Bi$_{14}$O$_{24}$S (Cm) by DFT-HSE06 → volume per atom 17.1 Å3/atom
CdLa$_{6}$Y (I-42m) by DFT-r2SCAN → volume per atom 34.4 Å3/atom
C$_{4}$NNb$_{5}$ (P3m1) by DFT-r2SCAN → volume per atom 11.2 Å3/atom
LiNbO3-type magnesium metatitanate (R3c) by r²SCAN+U → volume per atom 10.2 Å3/atom [observed: MgTiO3 (R-3): volume 10.25 Å³/atom (diffraction)]
B20 nickel monosilicide by DFT-r2SCAN → volume per atom 11.1 Å3/atom [observed: NiSi (Pnma): volume 12.15 Å³/atom (diffraction)]
MgO$_{4}$TiV (P4$_{1}$22) by r²SCAN+U → volume per atom 10.9 Å3/atom
Ba$_{2}$O$_{12}$Si$_{3}$Te$_{2}$ (P2$_{1}$3) by DFT-r2SCAN → volume per atom 14.1 Å3/atom
Ca2TiSnSi2O10 (P-1) by DFT-HSE06 → volume per atom 11.9 Å3/atom
AgPtRhO4 (Imma) by DFT-r2SCAN → volume per atom 12.5 Å3/atom
HfP$_{2}$Ta (P6$_{3}$/mmc) by DFT-r2SCAN → volume per atom 16.9 Å3/atom
Ge4O3Se5 (P2) by DFT-r2SCAN → volume per atom 23.5 Å3/atom
F$_{6}$SnTi (P1) by DFT-r2SCAN → volume per atom 14.4 Å3/atom
Cd2SnTe3 (R3m) by DFT-r2SCAN → volume per atom 34.9 Å3/atom
CsTaAs2 (I-42d) by DFT-r2SCAN → volume per atom 38.1 Å3/atom
zirconium mononitride (P6$_{3}$/mmc) by r²SCAN+rVV10 → volume per atom 12.0 Å3/atom [observed: ZrN (Fm-3m): volume 11.99 Å³/atom (diffraction)]
La$_{2}$Nb$_{2}$O$_{12}$SrW (I4$_{1}$/a) by DFT-r2SCAN → volume per atom 14.3 Å3/atom